Calculated properties

optB88-vdW predicts that BaPdGe<sub>3</sub>(100) surface (space group I4mm) (thickness t = 9.1 Å) (remark: doubtful) has a density of states within about 0.2 eV of the Fermi level of 0.402 states/eV per atom. DFT-HSE06 gives IrAsTe (space group P21/c) a theoretical band gap of 0.74 eV. r2SCAN+D3(BJ)-ATM predicts that CdHg<sub>2</sub>Se<sub>2</sub>Te(110) surface (space group Cmc2<sub>1</sub>) (thickness t = 6.6 Å) has an electron affinity of 4.11 eV. DFT-r2SCAN gives a neutral Al-on-La antisite defect (Al<sub>La</sub>) in La<sub>2</sub>Cu<sub>4</sub>AlSn<sub>3</sub> (space group P-4m2) (supercell size: 30 atoms) a density of states within about 0.4 eV of the Fermi level of 0.364 states/eV per atom. DFT-PBEsol predicts that Mo<sub>2</sub>VO<sub>6</sub>(001) surface (space group P4<sub>2</sub>/mnm) (thickness t = 8.3 Å) has a work function of 3.97 eV. In the lab, InTaO4 (P2/c) shows a volume of 11.98 Å³/atom (diffraction). DFT-PBEsol gives wolframite InTaO<sub>4</sub> a volume of 12.1 Å³/atom. PET-OMat-S (machine-learned potential) predicts that a neutral Rb monovacancy (V<sub>Rb</sub>) in RbNaZnS<sub>2</sub> (space group C2/c) (30-atom cell, chemical potentials of the pure elements) has a formation energy of 2.25 eV. DFT (LDA) predicts that the (001) surface of NbRuP (space group Pnma) (3.6 Å film) has a density of states within about 0.2 eV of the Fermi level of 1.056 states/eV per atom. HSE12s gives the (101) surface of YHfCu4 (space group P4/mmm) (9.3 Å film) a theoretical band gap of 0.00 eV. DFT-r2SCAN predicts that Pd<sub>5</sub>Te(100) surface (space group Cmmm) (thickness t = 8.1 Å) has a surface energy of 1.22 J/m2. DFT-r2SCAN gives Ag incorporated on the Mg sublattice (Ag<sub>Mg</sub>) in MgWPt<sub>2</sub> (space group P4/mmm) (1/8 substitution) a lattice constant a of 2.803 Å, a lattice constant c of 7.891 Å, a mean distance from the doped site to its 12 nearest neighbours of 2.824 Å and a change in volume per atom of 0.275 %. DFT-HSE06 predicts that a slab model of the (110) surface of Co<sub>2</sub>ZnSi (thickness: approx. 11 Å, indexing: ordered cell, substitution: Fe for outermost Co) has a theoretical band gap of 0.00 eV. rMS-RPBEl gives the (101) surface of CaFe2Si2 (space group I4/mmm) (10.8 Å film) a theoretical band gap of 0.00 eV. PBEsol+DMFT gives Sc<sub>3</sub>Zr<sub>3</sub>MnBiSb (space group P-6) a largest lasting moment of a d shell in the paramagnet of 1.178 μB, a largest instantaneous moment of a d shell of 2.341 μB and a mass enhancement of the quasiparticles of 1.281. SCAN+rVV10 predicts that an isolated sheet of MoVS<sub>4</sub> (space group Cm) (layer number N = 1) has a cleavage energy of 0.36 J/m2. MS-B86bl gives Y<sub>3</sub>Pd<sub>2</sub>Al(110) surface (space group P4/mmm) (thickness t = 9.8 Å) (remark: doubtful: it includes the strain energy of another functional's geometry) a surface energy of 1.05 J/m2. DFT-r2SCAN predicts that ordered Li<sub>2</sub>BeSn<sub>0.75</sub>Ge<sub>0.25</sub> (space group P-43m) has an energy of mixing from Li2BeSn and Li2BeGe in the F-43m structure of 8.436 meV/atom. DFT-PBEsol predicts that NaNpCO<sub>5</sub>(100) surface (space group Pmn2<sub>1</sub>) (thickness t = 7.3 Å) has a net magnetic moment of 0.25 μB/atom. DFT-PBEsol predicts that LaCu<sub>2</sub>F<sub>6</sub> (space group C2/m) has a net magnetic moment of 0.11 μB/atom. PET-OMAD-S (machine-learned potential) gives a neutral Cu vacancy (next to 2 Au, 3 Cu and 5 Sn) in AuCu5Sn4 (space group P1) (30-atom cell, from the pure elements) a formation energy of -0.59 eV. DFT-r2SCAN predicts that Sc substituting for Al (site 2 of 2) in D022 NbAl3 (space group I4/mmm) (1 in 27) has a lattice constant a of 3.854 Å, a lattice constant c of 8.633 Å, a mean distance from the doped site to its 12 nearest neighbours of 2.876 Å and a change in volume per atom of 1.663 %. DFT (LDA) predicts that Al<sub>6</sub>PAs<sub>5</sub>(010) surface (space group Cm) (thickness t = 18.0 Å) has an electron affinity of 4.69 eV. Experiment gives Ga2Te5 (I4/m) a smallest direct gap of 1.36 eV (film, optical absorption corrected for scattering). DD-r2SCANH gives Nb substituting for Ga in Ga2Te5 (space group I4/m) (6.25% Nb) a theoretical widest gap near the Fermi level of 1.101 eV, a theoretical gap between filled and empty levels of 1.101 eV, a net spin moment of the cell of 2 μB and a largest spin moment on one atom of 1.426 μB. rev-vdW-DF2 predicts that an isolated sheet of alpha-TiCl<sub>3</sub> (space group R-3) (layer number N = 1) has a work function of 5.36 eV.